GGA-PBE predicts that a neutral In-on-P antisite defect (In(P)) in InP (32-atom cell) (remark: doubtful: the moment doesn't fit the electron count, so bands are partly filled on this k-mesh) has a net magnetic moment of the simulation cell (spin only) of 0.889 μ_B and a maximum spin magnetic moment on a single atom of 0.073 μ_B.
r2SCAN0 predicts that the (110) surface plane of chalcopyrite CuAlSe₂ (4.0 Å film) has a theoretical minimum direct energy gap of 4.546 eV. In the lab, bulk CuAlSe2 (chalcopyrite, I-42d) shows a band gap of 2.7 eV (direct).
MS2 gives rutile-type ZrO₂ (remark: doubtful: it includes the strain energy of another functional's geometry) a formation enthalpy of -3.59 eV/atom. In experiments on ZrO2 (phase not stated), the formation enthalpy is -1101.3 kJ/mol (298 K).
vdW-DF-cx predicts that CdMg₅Se₆ in P3m1 has a volume per atom of 27.1 Å3/atom.
GGA-PBE predicts that a neutral C-on-N antisite defect (C(N)) in Fe₈CN in Fm3̄m (40-atom cell) has an average outward displacement of the defect's nearest neighbors of -0.001 Å and a largest host-atom relaxation distance of 0.021 Å.
GGA-PBE predicts that Mn-site Fe (Fe(Mn)) in CaMnAsBi in I4̄m2 (under +3% of biaxial strain in the (001) plane (on the ordered crystal's own axes), 1 in 10) has a unit-cell parameter a of 4.465 Å, a lattice constant c of 20.20 Å, an average of the 4 shortest interatomic distances from the doping site of 2.522 Å and a relative change in mean atomic volume of -0.435 %.
PBE+D3(BJ) gives a neutral vacancy on the W sublattice (V(W)) in TaWS₃Te in P3m1 (24-atom cell, from the pure elements) a formation enthalpy of 3.27 eV.
GGA-PBEsol predicts that L12 Cu₃Pd in Pm3̄m has a volume per atom of 12.3 Å3/atom. In experiments on it, the volume is 12.56 Å³/atom (diffraction).
WC predicts that ZrTi₂N₃ in P3̄m1 has a N(E) within ~0.4 eV of EF of 0.383 states/eV per atom.
PBE+D3(BJ) predicts that a freestanding sheet of Bi₂Te₃ in R3̄m (2 layers) has an average nearest-neighbor distance of 3.098 Å, a height difference Δz between the highest and lowest atoms of 17.70 Å and an avg. interlayer spacing of 10.15 Å.
GGA-PBEsol predicts that C-site O (O(C)) (next to 2 Hf and 4 Ta) in HfTa₃C₄ in Pm3̄m (1 in 16) has a N(E) within ~0.4 eV of EF of 0.310 states/eV per atom.
r²SCAN gives GdY₅ in Amm2 (remark: doubtful: it includes the strain energy of another functional's geometry) a formation enthalpy of -0.01 eV/atom.
GGA-PBEsol gives a neutral vacancy on the O sublattice (V(O)) in high-pressure rhombohedral KO₃Cl (45-atom cell, from the pure elements) a formation enthalpy of 1.24 eV.
r2SCAN+rVV10 predicts that Si-site As (As(Si)) (next to 1 Ni, 5 Pt and 2 Si) in NiPt₃Si₄ in Pm (12.5% As) has a N(E) within ~0.4 eV of EF of 0.296 states/eV per atom.
GGA-PBEsol gives a neutral Sn vacancy in a sheet of SnBiSbTe4 (28-atom cell) (remark: doubtful: the moment doesn't fit the electron count, so bands are partly filled on this k-mesh) a net magnetic moment of the simulation cell (spin only) of 0.983 μ_B and a maximum spin magnetic moment on a single atom of 0.036 μ_B.
rev-vdW-DF2 predicts that a freestanding sheet of Sn₂AsBr in Pmn2₁ (2 layers) has an electron affinity (EA) of 4.89 eV.
mBJ gives neutral interstitial H (Hᵢ) in 2H graphite (C) (36-atom cell) a net magnetic moment of the simulation cell (spin only) of 1 μ_B and a maximum spin magnetic moment on a single atom of 0.217 μ_B.
r²SCAN predicts that the (100) surface plane of SrAuSi₃ in I4mm (8.9 Å film) (remark: doubtful) has a N(E) within ~0.2 eV of EF of 0.218 states/eV per atom.
WC gives a (0001)-cut slab of Co (about 14 Å thick, with Ir for the outermost Co) a magnetic moment of 1.22 μB/atom.
PBE+D4 gives the (010) surface plane of Au₂O₃ in Fdd2 (12.8 Å film) an ionisation energy of 6.50 eV.
GGA-PBEsol predicts that the (001) surface plane of Ni₃Zn₂Sn₂ in C2/m (14.1 Å film) has a vacuum work function of 4.31 eV.
r²SCAN gives Al5InGa2P6As2 in P1 an average distance from Al to its 4 nearest neighbors of 2.396 Å.
r2SCAN+rVV10 gives the (110) surface plane of TiVCN in P4/mmm (6.2 Å film) a vacuum work function of 3.58 eV.
GGA-PBEsol gives the (010) surface plane of Sn₂Ge₄Se₃Te₃ in Cm (12.5 Å film) a surface formation energy of 0.30 J/m^2.